Calculated properties

trigonal ordered Hg₀.₅Zn₀.₅Se in P3m1
functional: PBEsol
K0: 56 GPa

GaTe, sheet, +0.5% biaxial strain in its plane
functional: LDA
harmonic average of the effective mass of holes over crystal directions: 0.324 mₑ

trigonal ordered In₀.₅Al₀.₅N in P3m1
functional: PBEsol
volume: 12.9 Å^3/atom

orthorhombic Cr₃Nb₂WN₆ in Cmmm
functional: PET-OMat-S (machine-learned potential)
minimum optical phonon frequency ω_min at the Γ point (imaginary modes negative): -141.5 1/cm

1T-SnSe₂
functional: rSCAN
calculated smallest direct gap: 1.181 eV
measured: smallest direct gap 1.62 eV (optical measurement)

orthorhombic SrMnOS in Pmmm
functional: PET-OMat-S (machine-learned potential)
minimum optical phonon frequency ω_min at the Γ point (imaginary modes negative): -153.5 1/cm

Sn2Ge2SeTe3 in Pm, +1% biaxial strain in the (001) plane, other dimensions held
functional: GW (G0W0 from PBE)
calculated smallest direct gap: 0.805 eV

tetragonal Cd₄Mg₃ZnTe₈ in I4̄m2, at 1 gigapascals
functional: PBE
effective mass of electrons: 0.11 mₑ

HfSSe, two-dimensional crystal
functional: r²SCAN
E_f: -1.68 eV atom⁻¹

CuF₂, two-dimensional crystal
functional: MS2
ionization potential: 7.77 eV

RuCoNiSi6 in P3m1
functional: PET-OMat-S (machine-learned potential)
remark: without LO-TO splitting
highest-frequency Γ mode without LO–TO splitting: 361 1/cm

tetragonal ordered LiCl₀.₈Br₀.₂ in I4/mmm, at 16 gigapascals
functional: PBE+D3(BJ)
minimum optical phonon frequency ω_min at the Γ point (imaginary modes negative): 81.82 1/cm

orthorhombic NbTi₂TaSi₄ in Pmmm, at 16 gigapascals
functional: PBE
density of states within about 0.2 eV of the Fermi energy: 0.510 states/eV per atom

orthorhombic Hf₂SnGeO₈ in Cmmm, +0.75% equibiaxial strain in (010)
functional: r²SCAN
calculated VBM–CBM gap: 2.53 eV

orthorhombic Ti₃VSi₄ in Pmmm, +2.4% strain applied along the [100] axis
functional: PBE
calculated VBM–CBM gap: 0.00 eV

GeSSe in P-3m1, +1.5% biaxial strain in the (0001) plane
functional: PBE+D3(BJ)
volume: 21.0 Å^3/atom

Zn2Si2S3Te3 in C2/m, +3% shear strain between [001] and [010]
functional: PET-OMAD-S (machine-learned potential)
strain energy per atom: 1.147 meV per atom
shearing stress (τ): 0.555 GPa

orthorhombic Ta₂S₅ in Pmmn
functional: PBEsol
volume: 26.7 Å^3/atom

orthorhombic SrCoSO in Cmcm
functional: PBE
remark: not the ground state
volume: 17.3 Å^3/atom

orthorhombic ordered Sn₀.₅Ge₀.₅O₂ in Pmn2₁, sheared by +3.38% between the [001] and [100] axes
functional: HSE06@PBE
calculated smallest direct gap: 2.361 eV

monoclinic MgMnS₂ in C2/m, sheared by +0.75% between the [001] and [010] axes
functional: PBE
magnetic moment: 0.00 μB per atom

tetragonal FeCo₃PtNi₃ in P4mm, -1% strain applied along the [001] axis
functional: PBE
a: 3.622 Å
c lattice constant: 7.095 Å
density ρ: 10.77 g/cm^3
avg. NN distance rNN: 2.507 Å
d_min(Ni–first shell): 2.489 Å
longest Ni–X distance (X = first-shell neighbor): 2.604 Å

monoclinic Pt₂Al₉ in P2₁/c, +2.25% equibiaxial strain in (001)
functional: PBEsol
density of states within about 0.4 eV of the Fermi energy: 0.286 states/eV per atom
mean in-plane stress σ∥ (positive = tensile): 4.448 GPa

MnFe3 in P4/mmm, +1% biaxial strain in the (110) plane
functional: RPBE
volume: 11.6 Å^3/atom